Simulation summary

Calculations on 2H-tungsten diselenide (+1.5% shear, axes [112̄0] and [0001]) with PET-OMAD-S+D3(BJ) (machine-learned potential) yield a lowest zone-centre optic mode frequency (negative when imaginary) of 28.62 cm-1.
Calculations on triclinic C₂CuN₂S₂ (P1̄, no. 2) with r2SCAN+D3(BJ) (remark: not the ground state) yield a mean atomic volume of 16.8 Å3/atom. As measured, C2CuN2S2 (P-1) has a volume of 17.25 Å³/atom (300 K, diffraction).
Calculations on hexagonal BiS₂Ti (P6̄m2, no. 187) (fixed TiBiSe₂ cell) with AM05+SOC yield a magnetization M of 0.19 μ_B/atom.
With BEEF-vdW, we obtain for tetragonal Ir₄Mg₃Zr (P4/mmm, no. 123) a heat of formation of -0.58 eV atom⁻¹.
Calculations on monoclinic BiO₂Rb (C2/c, no. 15) with r2SCAN+D3(BJ)-ATM (remark: doubtful: it includes the strain energy of another functional's geometry) yield a heat of formation of -1.50 eV atom⁻¹.
Calculations on cubic InNY₃ (Pm3̄m, no. 221) (fixed Sc₃InN cell) with r2SCAN meta-GGA yield a D(E) averaged from about 0.2 eV below to about 0.2 eV above EF of 0.285 states/eV per atom.
Calculations on trigonal Pt₂SrZn₂Zr (P3̄m1, no. 164) with DFT (PBEsol) (remark: without LO-TO splitting) yield a top zone-centre optical mode of 216 cm-1.
With r2SCAN meta-GGA, we obtain for orthorhombic Cu₂Si (Immm, no. 71) an electrical resistivity at 300 K of 9.4 micro-ohm cm.
Calculations on rhombohedral Ge₃Hf₃N₈ (R3̄m, no. 166) (+1.5% (112̄0) biaxial strain) with DFT (PBEsol) yield a calculated bandgap energy of 1.28 eV.
With r2SCAN meta-GGA, we obtain for trigonal F₆GaNaSn (P312, no. 149) (remark: without LO-TO splitting) a top zone-centre optical mode of 522 cm-1.
With r2SCAN+D3(BJ)-ATM, we obtain for tetragonal AsIn₄PSb₂ (I4̄, no. 82) ([001] axis strained uniaxially by -1%) an elastic strain energy of 0.445 meV/atom and an applied uniaxial stress (σ > 0 for tension) of -0.460 GPa.
Calculations on monoclinic ordered In₀.₅Ga₀.₅As (Cm, no. 8) (+1.5% biaxial strain in (001), no Poisson relaxation) with DFT-LDA yield an elastic strain energy of 5.024 meV/atom and a mean in-plane stress σ∥ (positive = tensile) of 2.089 GPa.
Calculations on orthorhombic zinc diarsenide (ZnAs₂) (Pna2₁, no. 33) with DFT (PBEsol) (remark: without LO-TO splitting) yield a top zone-centre optical mode of 271 cm-1.
Calculations on La3AuS6 (P-1) (-1.2% biaxial strain in the (001) plane) with HSE06 hybrid DFT yield a lowest zone-centre optic mode frequency (negative when imaginary) of 36.51 cm-1.
Calculations on beta-diniobium carbide (P3̄1m, no. 162) with HSE06 hybrid DFT yield a mean atomic volume of 13.8 Å3/atom.
With optB88-vdW, we obtain for tetragonal AuGa₆La (P4/mmm, no. 123) (P = 15 GPa) a mean atomic volume of 17.5 Å3/atom.